Calculated properties

| crystal | space group | system | experiment | functional | result |
|---|---|---|---|---|---|
| α-SnS | Pnma | Zn substituting for Sn, 1 in 16 | undoped SnS (orthorhombic layered, Pnma): band gap = 1.15 eV (80 K, optical absorption) | r2SCAN0 | calculated largest energy gap near the Fermi level 2.250 eV; calculated E_gap (HOMO-LUMO) 2.250 eV |
| PdAuSn4 | P4/mmm, No. 123 | Sn-site Cd, 25% Cd doping | - | LDA | density of states within about 0.4 eV of the Fermi energy 0.376 states/eV per atom |
| CoNiCu2 | P-6m2, No. 187 | - | - | r2SCAN | density of states within about 0.2 eV of the Fermi energy 0.580 states/eV per atom; ⟨vF⟩ 4.482 10⁵ m/s; spin polarization near the Fermi level -40.29 %; largest atomic spin magnetic moment 1.918 μB |
| SrMg4Zn | Pmma, No. 51 | - | - | SCAN | density of states within about 0.4 eV of the Fermi energy 0.479 states/eV per atom |